1. LaLuY₂O₆ (Pm): r2SCAN meta-GGA (remark: doubtful) hole effective mass (harmonic mean over directions) 1.210 m_0
2. Li₂CdSiSe₃Te (Cm): r2SCAN meta-GGA hole effective mass (harmonic mean over directions) 1.012 m_0
3. SnSi₆C (P3m1): HSE06 hybrid DFT average volume per atom 19.1 Å3/atom
4. SnPtS₂TeSe (C2/m), +2.4% uniaxial strain along [010], other dimensions held: rVV10 (remark: without LO-TO splitting) top zone-centre optical mode 280 cm^-1
5. tantalum metal (Im3̄m), -1% biaxial strain in the (111) plane: r²SCAN+SOC resistivity–mean free path product in the basal plane 4.333 10⁻¹⁶ Ω m², out-of-plane (c-axis) ρλ product 4.276 10⁻¹⁶ Ω m², strain energy per atom 3.621 meV atom⁻¹, mean in-plane stress σ_∥ (positive = tensile) -3.120 GPa
6. Hg2SnPbP4 (I-4): DFT (PBEsol) arithmetic mean of the Voigt and Reuss shear moduli 27.34 GPa, Young's modulus (Voigt–Reuss–Hill average) 71.49 GPa, elastic stiffness coefficient c11 84.51 GPa, elastic stiffness coefficient c12 50.74 GPa, elastic stiffness coefficient c13 50.57 GPa, elastic stiffness coefficient c33 84.47 GPa
7. Ag₂HgGeSe₂Te₂ (Fmm2), -3% uniaxial strain along [100]: HSE06 hybrid DFT calculated smallest direct gap 0.262 eV, strain energy per atom 3.013 meV atom⁻¹, longitudinal stress in uniaxial tension (+) or compression (−) -1.111 GPa
8. NaAlVO₄ (I4̄): MACE-MPA-0 (machine-learned potential) (remark: without LO-TO splitting) top zone-centre optical mode 796 cm^-1
9. VWRh₆ (P4/mmm): r2SCAN meta-GGA resistivity ρ at 300 K 11.3 μΩ-cm
10. Ti₂Se (P6₃/mmc), -3.6% biaxial strain in the (0001) plane: DFT-LDA (remark: without LO-TO splitting) top zone-centre optical mode 348 cm^-1
11. Pb₇S₅SeTe (R3m): DFT (PBEsol) (remark: without LO-TO splitting) top zone-centre optical mode 226 cm^-1
12. MnPtNi₂N (P4/mmm): HSE06 hybrid DFT (remark: doubtful) E_form -0.34 eV per atom
13. Li2NaTaS4 (P-42m), +4.5% biaxial strain in the (001) plane, other dimensions held: r2SCAN meta-GGA (remark: without LO-TO splitting) top zone-centre optical mode 440 cm^-1
14. bismuth oxyselenide (I4/mmm), +1.5% uniaxial strain along [001], other dimensions held: DD-RSH-CAM calculated smallest direct gap 2.147 eV
15. GeSi₂ (I4̄m2), +2.4% uniaxial strain along [001]: DFT-LDA calculated smallest direct gap 0.592 eV
16. Mg8Te7O (P3m1): r2SCAN meta-GGA density ρ 3.855 g/cm^3, mean nearest-neighbour (NN) spacing 2.534 Å, unit cell dimension a 8.833 Å, c-axis length 7.036 Å, mean Te–neighbor distance (4 nearest neighbors) 2.796 Å, mean O–neighbor distance (4 nearest neighbors) 2.096 Å
17. Ta₅W (P4/mmm): DFT-LDA density of states within about 0.2 eV of the Fermi energy 1.163 states/eV per atom
18. PH₂F₃ (Cmcm), at 2 GPa: r²SCAN+D3(BJ) (remark: doubtful: it relaxed to a cell whose proportions differ from the given one's by over 8%) average volume per atom 10.1 Å3/atom
19. MgTe (R3m), +0.5% biaxial strain in the (0001) plane: r2SCAN meta-GGA ε_⊥ (normal to the (0001) plane) -0.401 %
20. RbK₂LaBr₆ (R3), +1% biaxial strain in the (0001) plane: r2SCAN meta-GGA lowest q = 0 optical phonon frequency ν_opt (minus sign if imaginary) 37.19 cm^-1, mean electronic dielectric constant ε_∞ 2.542, directionally averaged long-wavelength refractive index 1.595, double refraction (n_e − n_o) -0.005
21. indium tantalate (C2/m): PET-OMAD-S (machine-learned potential) average volume per atom 14.3 Å3/atom [lab value: InTaO4 (P2/c): volume = 11.98 Å³/atom (diffraction)]
22. Be₄CdS₅ (I4̄m2): HSE06 hybrid DFT (remark: doubtful: it includes the strain energy of another functional's geometry) E_form -1.06 eV per atom
23. ReNb₂S₂Se₄ (P3m1): rVV10 elastic stiffness coefficient c13 21.98 GPa, elastic stiffness coefficient c33 52.95 GPa, elastic stiffness coefficient c44 15.87 GPa, largest on-site spin moment 0.559 Bohr magnetons, ν_H 0.308
24. MgPd₂In₃ (P6/mmm): vdW-DF-C09 average volume per atom 21.2 Å3/atom